| Formula | Space group | Method | Remark | Result | lab value |
|---|---|---|---|---|---|
| Ag5Ba2DyS6 | C2/m | hybrid DFT (HSE06) | 4f levels left out | computed least direct gap 2.43 eV | - |
| CaOSZn | Cmc2_1 | hybrid DFT (HSE06) | - | computed band gap 3.94 eV | CaOSZn (P63mc): band gap = 4.27 eV (powder, diffuse reflectance) |
| In4Pd3Pt2 | C2/m | DFT (r2SCAN) | - | electrons per atom (filled shells, In 5p) 2.1; band centre from the Fermi level (filled shells, In 5p) -4.21 eV | - |
| Cr5Mn6Al | Cmmm | DFT (r2SCAN) | - | electrons per atom (filled shells, Cr 3d) 5.1; band centre from the Fermi level (filled shells, Cr 3d) -2.76 eV; electrons per atom (filled shells, Mn 3d) 5.5; band centre from the Fermi level (filled shells, Mn 3d) -3.61 eV; electrons per atom (filled shells, Al 3p) 3.0; band centre from the Fermi level (filled shells, Al 3p) -3.50 eV | - |